Computed values

* orthorhombic ZrNiGe (010) (space group No. 62), 5.8 Å film: DFT (PBEsol) work function Φ 4.32 eV
* monoclinic CoPTe (001) (space group No. 14), 11.5 Å film: BLYP (remark: doubtful: it includes the strain energy of another functional's geometry) surface energy γ 0.38 J/m^2
* triclinic Si7Ge3Sn4 (space group No. 1), neutral vacant Si site (VSi) (site 7 of 7), 28-atom cell, from the pure elements: DFT (r2SCAN) (remark: doubtful: a label or description may not fit the structure that was computed) defect formation energy 0.89 eV
* tetragonal CsLiCl2 (001) (space group No. 129), 9.4 Å film: hybrid DFT (HSE06) calculated energy gap 6.00 eV
* monoclinic BiSb3Se6 (space group No. 11), S replacing Se (SSe) (site 4 of 6), 1 in 24: hybrid DFT (HSE06) calculated largest spacing between adjacent energy levels near the Fermi level 0.867 eV, calculated energy gap between occupied and unoccupied states 0.867 eV
* orthorhombic ZrSc2Pt3Zn3 (space group No. 38): hybrid DFT (HSE06) density of states within about 0.4 eV of the Fermi energy 0.577 states/eV per atom, highest Gamma-point phonon wavenumber of the calculated cell 219.3 cm^-1
* hexagonal ZrAgCu (space group No. 187): HISS density of states within about 0.4 eV of the Fermi energy 0.514 states/eV per atom
* CsCuAs (space group C2/m), neutral As vacancy, 36-atom cell: GAM density of states within about 0.4 eV of the Fermi energy 0.566 states/eV per atom
* tetragonal HfAuIn (space group No. 139): DFT (r2SCAN) density of states within about 0.4 eV of the Fermi energy 0.291 states/eV per atom
* triclinic Eu2CoS2Te2O14 (space group No. 2), Se replacing O (SeO) (site 7 of 7), 1 in 28: DFT (r2SCAN) cell spin magnetic moment 32.09 μ_B, maximum atom-resolved spin moment 6.262 μ_B
* trigonal GaSF (space group No. 156), two-dimensional crystal, 4 layers: r2SCAN+D3(BJ) energy of cleavage 1.11 J/m^2
* trigonal NaSrCuF6 (space group No. 149), neutral interstitial Sr (Sr_{i}), 27-atom cell, from the pure elements: DFT (r2SCAN) (remark: doubtful) defect formation energy -8.05 eV
* tetragonal Fe5CoNi4 (110) (space group No. 123), 5.2 Å film: hybrid DFT (HSE06) calculated energy gap 0.00 eV
* GdS2 (space group P21/c): DFT (PBEsol) net magnetization 2.33 μB/atom
* monoclinic Cs5Na3Te8 (space group No. 8): PET-OMat-S+D3(BJ) (machine-learned potential) Debye temperature from elastic constants 103.9 K
* B2 uranium antimonide (110), 13.0 Å film: PBEsol+SOC density of states within about 0.2 eV of the Fermi energy 2.556 states/eV per atom, maximum atom-resolved spin moment 2.346 μ_B, maximum absolute m_orb over all atomic sites 2.714 μ_B
* Pd5Ag4Zn (space group P4/mmm), neutral Pd vacancy (site 3 of 3), 40-atom cell, from the pure elements: DFT (PBEsol) defect formation energy 1.26 eV
* monoclinic AlNbO4 (aluminum niobate) (space group No. 15): MS1 calculated largest spacing between adjacent energy levels near the Fermi level 3.094 eV, calculated energy gap between occupied and unoccupied states 3.094 eV
* Mg4Hf4Sb3As (space group Amm2): r2SCAN+rVV10 (remark: doubtful: it includes the strain energy of another functional's geometry) formation energy -0.50 eV atom⁻¹
* tetragonal Ru2NiCu (110) (space group No. 123), 9.0 Å film: vdW-DF3-opt2 calculated energy gap 0.00 eV
* Ti2TaNbC3 (space group R3m), (11-20) surface, 4.6 Å film: DFT (r2SCAN) density of states within about 0.2 eV of the Fermi energy 0.667 states/eV per atom
* tetragonal Sr3Pt4Al4 (space group No. 121): AM05 density of states within about 0.4 eV of the Fermi energy 0.441 states/eV per atom
* HgSe (space group P42/mnm): DFT (r2SCAN) a-axis length 7.552 Å, lattice parameter c 4.370 Å
* monoclinic TaSn3S8 (space group No. 10), neutral vacant S site (VS) (site 4 of 4), 24-atom cell: r2SCAN+D3(BJ) mean outward NN displacement Δr around the defect -0.029 Å, largest displacement magnitude among host-lattice atoms 0.368 Å
* Fe3Ge (space group Fm-3m), (110) surface, 6.0 Å film: hybrid DFT (HSE06) work function Φ 4.48 eV
* orthorhombic Na2CuAs (space group No. 63), neutral vacant Cu site (VCu), 32-atom cell: DD-RSH-CAM calculated energy gap between occupied and unoccupied states 0.000 eV
* chalcopyrite CdSiAs2 (space group I-42d), Mo substituting for Cd, 25% Mo: LAK calculated largest spacing between adjacent energy levels near the Fermi level 0.204 eV, calculated energy gap between occupied and unoccupied states 0.188 eV; vs experiment: undoped CdSiAs2 (I-42d): band gap 1.6 eV
* rhombohedral Ti4NbCN4 (space group No. 160), neutral vacant N site (VN) (site 4 of 4), 40-atom cell, from the pure elements: DFT (PBEsol) defect formation energy 2.27 eV
* Sc4Mo4B3C3 (space group P-1): DFT (r2SCAN) average volume per atom 13.6 Å3/atom
* tetragonal ZrNbZn6 (space group No. 123): TM density of states within about 0.4 eV of the Fermi energy 0.527 states/eV per atom
* tetragonal Sc3Ru2Ni (space group No. 123), neutral Sc-on-Ru antisite (ScRu), 24-atom cell: DFT (r2SCAN) (remark: doubtful: the result may have an error that comes from the set-up or the analysis) mean outward NN displacement Δr around the defect 0.053 Å
* trigonal VMoC (11-20) (space group No. 156), 7.4 Å film: optB88-vdW (remark: doubtful: it includes the strain energy of another functional's geometry) surface energy γ 3.55 J/m^2